First-principles data

Task: estimate the PBEsol result for Ga2PAs [P-4m2] (+1% biaxial strain in the (100) plane, other dimensions held) (remark: doubtful).
Answer: static dielectric constant κ 14.5

Task: estimate the PBE result for lead metaantimonate (PbSb2O6) [P-31m] (at 4.5 GPa).
Answer: static dielectric constant κ 14.2

Q: What does PBEsol give for GeZrO4 [Cmmm]?
A: The static dielectric constant κ is 24.4.

Q: What does PBE+D3(BJ) give for Janus SnSSe [P3m1] (remark: doubtful)?
A: The static dielectric constant κ is 18.3.

Task: estimate the PBE result for rutile ZnF2 [P42/mnm] (+0.75% shear strain between [001] and [100]).
Answer: static dielectric constant κ 8.6

Q: What does PBE give for α-dialuminum trisulfide [P61] (-1% biaxial strain in the (0001) plane)?
A: The static dielectric constant κ is 8.8.

Task: estimate the PBE result for Pb2ZrTiO6 [P4mm].
Answer: static dielectric constant κ 78.5
In experiments on PbZr0.5Ti0.5O3 (tetragonal perovskite, mainly c-axis oriented, slight rhombohedral content, P4mm), the static permittivity is 250 (film, along c, 300 K, LCR meter).

Task: estimate the PBE result for Li2NbBiO6 [R-3] (+2.25% biaxial strain in the (0001) plane).
Answer: static dielectric constant κ 71.3

Q: What does PBE give for ScAlN2 [P3m1] (+1.2% uniaxial strain along [11-20])?
A: The static dielectric constant κ is 12.0.

Task: estimate the PBE result for 3C-carborundum (+2.25% biaxial strain in the (110) plane).
Answer: static dielectric constant κ 10.5
Experimentally, unstrained SiC (3C, F-43m) has a static permittivity of 10.

Task: estimate the PBEsol result for BaTiO3 [Amm2] (-1.6% biaxial strain in the (001) plane).
Answer: static dielectric constant κ 68.0
When unstrained BaTiO3 (orthorhombic, Amm2) is measured, the static permittivity is 800 (213 to 268 K, approximate, below 1e8 Hz).

Q: What does PW91 give for zinc-blende GaN [F-43m]?
A: The static dielectric constant κ is 11.0.
Measurements on it find a static permittivity of 9.4 (zincblende, 300 K).

Task: estimate the PBEsol result for tetragonal zirconium(IV) oxide (at 6 GPa).
Answer: static dielectric constant κ 36.9
As measured, ZrO2 (tetragonal, P42/nmc) at ambient pressure has a static permittivity of 26 (ceramic, 298 K, at 100 kHz).

Q: What does PBEsol give for titanium orthosilicate (TiSiO4) [Cmmm] (remark: doubtful)?
A: The static dielectric constant κ is 103.2.
In the lab, Ti0.5Si0.5O2 (alloy) shows a static permittivity of 23 (sol-gel film calcined at 600 C, 0.5 kHz to 13 MHz, approximate).

Q: What does PBE give for magnesium germanium nitride (MgGeN2) [R-3m] (+0.8% uniaxial strain along [0001])?
A: The static dielectric constant κ is 24.7.

Task: estimate the PBE result for In3ScO6 [R3].
Answer: static dielectric constant κ 15.4

Task: estimate the PBE+D3(BJ) result for WSTe [R3m] (+0.5% biaxial strain in the (0001) plane).
Answer: static dielectric constant κ 15.9

Task: estimate the PBE result for hexagonal zinc monoselenide (remark: doubtful).
Answer: static dielectric constant κ 10.4
In experiments on ZnSe (phase not stated), the static permittivity is 9.1 (single crystal, low frequency, cubic).

Task: estimate the r²SCAN result for ordered Sn0.5Si0.5O2 [Cmmm] (-2% biaxial strain in the (001) plane).
Answer: static dielectric constant κ 12.9

Q: What does PBEsol give for Ge2SiN4 [Cc]?
A: The static dielectric constant κ is 11.1.

Q: What does PBE give for fluorite cadmium difluoride [Fm-3m] (-2% biaxial strain in the (111) plane)?
A: The static dielectric constant κ is 8.9.
In the lab, unstrained CdF2 (fluorite, Fm-3m) shows a static permittivity of 8.33 (298 K).

Task: estimate the r²SCAN result for NaInS2 [Pna21].
Answer: static dielectric constant κ 7.0

Task: estimate the LDA result for ordered MgSe0.25Te0.75 [P3m1] (-1.5% biaxial strain in the (0001) plane).
Answer: static dielectric constant κ 7.8

Task: estimate the PBE result for AlBN2 [P3m1] (-3% biaxial strain in the (0001) plane).
Answer: static dielectric constant κ 9.1

Q: What does PBE give for GaAlP2 [P-4m2] (+1.6% uniaxial strain along [100])?
A: The static dielectric constant κ is 11.8.

Task: estimate the PBEsol result for Al3PAs2 [Imm2] (+2% uniaxial strain along [010]).
Answer: static dielectric constant κ 11.3

Q: What does PBE give for disilicon dinitride oxide (Si2N2O) [Cmc21] (at 5 GPa)?
A: The static dielectric constant κ is 6.2.
In experiments on Si2N2O (orthorhombic, Cmc21) at ambient pressure, the static permittivity is 6.1 (ceramic, sintered with Li2O additive).

Task: estimate the PBE result for TiPtSi [F-43m].
Answer: static dielectric constant κ 23.5

Q: What does revPBE give for wurtzite AlN [P63mc]?
A: The static dielectric constant κ is 8.8.
Experimentally, it has a static permittivity of 8.5 (2H).

Task: estimate the PBEsol result for InGa3AlP5 [R3m] (+0.75% biaxial strain in the (0001) plane) (remark: doubtful).
Answer: static dielectric constant κ 12.7

Task: estimate the PBE+D3(BJ) result for ordered MoSe1.5Te0.5 [P3m1] (+1.6% biaxial strain in the (0001) plane, other dimensions held) (remark: doubtful).
Answer: static dielectric constant κ 16.3

Task: estimate the PBE result for cubic lithium iodide (at 3 GPa) (remark: doubtful).
Answer: static dielectric constant κ 11.5
In experiments on LiI (Fm-3m) at ambient pressure, the static permittivity is 16.85.